Calculated properties

BEEF-vdW run on NaLuO₂ (P6₃/mmc) finished: cell volume per atom = 13.8 Å³/atom
N12 run on In₄GeS₃ (I4/mmm) finished: cell volume per atom = 21.7 Å³/atom
DFT (r2SCAN) run on PdCuSb₂ (P3̄m1) finished: cell volume per atom = 20.1 Å³/atom
DFT (r2SCAN) run on BaCuSn (Imm2) finished: cell volume per atom = 27.9 Å³/atom
AM05 run on Cu2ZnBr4 (P-42m), at 4.5 GPa finished: cell volume per atom = 22.3 Å³/atom
optB86b-vdW run on Pt₃Cu₂ (R3̄m), under 16 GPa pressure finished: cell volume per atom = 13.2 Å³/atom
DFT (LDA) run on Ca₁₀CuAg (I4/mmm) finished: cell volume per atom = 33.3 Å³/atom
hybrid DFT (HSE06) run on NbPt₂ (Immm), under uniaxial strain of +2% in the [010] direction finished: cell volume per atom = 15.7 Å³/atom; vs lab value: unstrained NbPt2 (Immm): volume 15.60 Å³/atom (diffraction)
r²SCAN+D4 run on ZnMg₃S₃Se (R3m) finished: cell volume per atom = 22.5 Å³/atom
N12 run on CaAl₂SiSn (P3m1) finished: cell volume per atom = 22.2 Å³/atom
DFT (r2SCAN) run on Ga₂GeSe (I4̄2d) finished: cell volume per atom = 23.8 Å³/atom
PET-MAD-S 1.6 (machine-learned potential) run on AgLi₂LaP₂ (P3̄m1), under uniaxial strain of +3% in the [0001] direction finished: cell volume per atom = 18.4 Å³/atom